Calculated properties

optB86b-vdW run on InKCl3 (space group R3, #146) finished: calculated largest eigenvalue gap in the neighborhood of the Fermi level = 2.165 eV, calculated energy gap between occupied and unoccupied states = 2.165 eV
GW (G₀W₀@r2SCAN) run on AuCl (space group I41/amd), I substituting for Cl, 25% I finished: calculated largest eigenvalue gap in the neighborhood of the Fermi level = 3.826 eV, calculated energy gap between occupied and unoccupied states = 3.826 eV
hybrid DFT (HSE06) run on Mg2SiTe4 (space group I-42m, #121) finished: calculated largest eigenvalue gap in the neighborhood of the Fermi level = 2.389 eV, calculated energy gap between occupied and unoccupied states = 2.389 eV
DFT (LDA) run on Ni2TiMgSb2 (space group I-42d, #122) finished: calculated largest eigenvalue gap in the neighborhood of the Fermi level = 0.437 eV, calculated energy gap between occupied and unoccupied states = 0.437 eV; vs measured: Ni2TiMgSb2 (alloy, F-43m): band gap = 0.22 eV (thermal activation of electrical conductivity)
hybrid DFT (HSE06) run on Ga3In2P5 (space group C2, #5), neutral phosphorus interstitial, 30-atom supercell (remark: doubtful) finished: calculated largest eigenvalue gap in the neighborhood of the Fermi level = 0.801 eV; vs measured: Ga0.6In0.4P (alloy, F-43m): band gap = 1.85 eV (approximate; 30-35 nm film made by In ion implantation of GaP(111) and annealing)
DFT-PBEsol run on Al6BAs7 (space group R3m), Be substituting for B, 1 in 4 finished: calculated largest eigenvalue gap in the neighborhood of the Fermi level = 0.527 eV, calculated energy gap between occupied and unoccupied states = 0.000 eV
DFT (r2SCAN) run on Mg3VO4 (space group Cmmm), Ta substituting for V, 1 in 4 finished: calculated largest eigenvalue gap in the neighborhood of the Fermi level = 0.467 eV, calculated energy gap between occupied and unoccupied states = 0.467 eV
vdW-DF-cx run on thortveitite-type Sc2Ge2O7 finished: calculated largest eigenvalue gap in the neighborhood of the Fermi level = 4.426 eV, calculated energy gap between occupied and unoccupied states = 4.426 eV
RS-DDH+SOC run on Ag2S2O7 (space group P-1, #2) finished: calculated largest eigenvalue gap in the neighborhood of the Fermi level = 5.485 eV, calculated energy gap between occupied and unoccupied states = 5.485 eV
r2SCAN50 run on Ta2Mn2O7 (space group C2/m, #12), hafnium atom occupying a tantalum lattice site, 1-in-6 replacement (remark: not the ground state) finished: calculated largest eigenvalue gap in the neighborhood of the Fermi level = 3.664 eV, calculated energy gap between occupied and unoccupied states = 2.318 eV, net spin magnetization integrated over the cell = 29 μ_B, maximum local spin moment = 4.481 μ_B
r2SCAN+rVV10 run on SnSrBaO4 (space group Cmcm, #63), lanthanum atom occupying a strontium lattice site, 1-in-6 replacement finished: calculated largest eigenvalue gap in the neighborhood of the Fermi level = 3.109 eV, calculated energy gap between occupied and unoccupied states = 0.000 eV
DFT (LDA) run on Hf5SSe9 (space group P1, #1), tellurium atom occupying a selenium lattice site (site 7 of 9), 1-in-18 replacement finished: calculated largest eigenvalue gap in the neighborhood of the Fermi level = 0.306 eV, calculated energy gap between occupied and unoccupied states = 0.306 eV
DFT-PBEsol run on VBaAsO6 (space group P312, #149), neutral arsenic interstitial, 27-atom supercell (remark: doubtful) finished: calculated largest eigenvalue gap in the neighborhood of the Fermi level = 0.877 eV
hybrid DFT (HSE06) run on RbH4VO2F4 (space group C2/c), neutral H vacancy (site 2 of 2), 24-atom cell (remark: doubtful) finished: calculated largest eigenvalue gap in the neighborhood of the Fermi level = 2.309 eV
DFT (LDA) run on trirutile Ta2ZnO6 finished: calculated largest eigenvalue gap in the neighborhood of the Fermi level = 2.701 eV, calculated energy gap between occupied and unoccupied states = 2.701 eV; vs measured: Ta2ZnO6 (Pbcn): band gap = 4.36 eV
HISS run on YSeO3F (space group P21/c, #14), hydrogen atom occupying an oxygen lattice site (3-fold site), 1-in-12 replacement finished: calculated largest eigenvalue gap in the neighborhood of the Fermi level = 2.366 eV, calculated energy gap between occupied and unoccupied states = 2.366 eV, net spin magnetization integrated over the cell = 1 μ_B
GW (G₀W₀@r2SCAN) run on SnPb3S4 (space group Pmn21, #31), neutral sulfur monovacancy (site 1 of 3), 32-atom supercell finished: calculated largest eigenvalue gap in the neighborhood of the Fermi level = 0.620 eV, calculated energy gap between occupied and unoccupied states = 0.620 eV
rVV10 run on Sn3CdMg2O6 (space group Cm, #8), neutral oxygen monovacancy (site 3 of 3), 48-atom supercell finished: calculated largest eigenvalue gap in the neighborhood of the Fermi level = 0.766 eV, calculated energy gap between occupied and unoccupied states = 0.766 eV
hybrid DFT (HSE06) run on Al2Ga3ScN6 (space group P-4m2, #115) finished: calculated largest eigenvalue gap in the neighborhood of the Fermi level = 3.653 eV, calculated energy gap between occupied and unoccupied states = 3.653 eV
WC run on c-BN finished: calculated largest eigenvalue gap in the neighborhood of the Fermi level = 4.395 eV, calculated energy gap between occupied and unoccupied states = 4.395 eV; vs measured: band gap = 6.35 eV (cubic (c-BN))
SG4 run on AlIn5P4As2 (space group Pm, #6), germanium atom occupying a phosphorus lattice site (site 3 of 4), 1-in-16 replacement finished: calculated largest eigenvalue gap in the neighborhood of the Fermi level = 0.397 eV, calculated energy gap between occupied and unoccupied states = 0.000 eV
hybrid DFT (HSE06) run on Sr3BSbO3 (space group P63/mmc), P substituting for Sb, 1 in 6 finished: calculated largest eigenvalue gap in the neighborhood of the Fermi level = 2.933 eV, calculated energy gap between occupied and unoccupied states = 2.933 eV
SOGGA11 run on Al3P2As (space group P21, #4), carbon atom occupying a phosphorus lattice site (site 2 of 2), 1-in-16 replacement finished: calculated largest eigenvalue gap in the neighborhood of the Fermi level = 1.469 eV, calculated energy gap between occupied and unoccupied states = 0.000 eV
DD-RSH-CAM run on In3Ga3Se5Te (space group P3m1), neutral In-on-Ga antisite (site 2 of 3), 48-atom cell finished: calculated largest eigenvalue gap in the neighborhood of the Fermi level = 1.273 eV, calculated energy gap between occupied and unoccupied states = 1.273 eV
PBE0 run on AlBN2 (space group P3m1, #156) finished: calculated largest eigenvalue gap in the neighborhood of the Fermi level = 6.339 eV, calculated energy gap between occupied and unoccupied states = 6.339 eV
N12-SX run on Mo2SSe2Te, antimony atom occupying a tellurium lattice site in a sheet, with 12.5% antimony finished: calculated largest eigenvalue gap in the neighborhood of the Fermi level = 1.083 eV, calculated energy gap between occupied and unoccupied states = 0.614 eV, net spin magnetization integrated over the cell = 1 μ_B, maximum local spin moment = 0.277 μ_B
hybrid DFT (HSE06) run on CaCu2O4 (space group Pmna), Cd substituting for Cu, 1 in 8 finished: calculated largest eigenvalue gap in the neighborhood of the Fermi level = 1.509 eV, calculated energy gap between occupied and unoccupied states = 1.509 eV, net spin magnetization integrated over the cell = 1 μ_B, maximum local spin moment = 0.443 μ_B
hybrid DFT (HSE06) run on Zn2STe (space group Cm, #8), neutral hydrogen in an interstitial position, 36-atom supercell finished: calculated largest eigenvalue gap in the neighborhood of the Fermi level = 1.499 eV, calculated energy gap between occupied and unoccupied states = 0.000 eV; vs measured: undoped ZnS0.5Te0.5 (alloy): band gap = 2.36 eV
evGW@r2SCAN run on ZrRb2Cl4Br2 (space group I4/m, #87) finished: calculated largest eigenvalue gap in the neighborhood of the Fermi level = 6.713 eV, calculated energy gap between occupied and unoccupied states = 6.713 eV; vs measured: ZrRb2Cl4Br2 (alloy, Fm-3m): optical gap = 3.78 eV (optical band gap)
hybrid DFT (HSE06) run on SnGe7Se3Te5 (space group Pm), neutral Ge vacancy (site 4 of 7), 32-atom cell finished: calculated largest eigenvalue gap in the neighborhood of the Fermi level = 0.447 eV, calculated energy gap between occupied and unoccupied states = 0.000 eV
DD-PBE0 run on AlGaTeSe (space group P3m1, #156), neutral aluminum monovacancy (site 3 of 4), 48-atom supercell (remark: doubtful) finished: calculated largest eigenvalue gap in the neighborhood of the Fermi level = 0.263 eV, net spin magnetization integrated over the cell = 1 μ_B
hybrid DFT (HSE06) run on Li2UMo2O10 (space group P-1), F substituting for O (site 4 of 5), 10% F finished: calculated largest eigenvalue gap in the neighborhood of the Fermi level = 2.391 eV, calculated energy gap between occupied and unoccupied states = 1.728 eV, net spin magnetization integrated over the cell = 1 μ_B, maximum local spin moment = 0.395 μ_B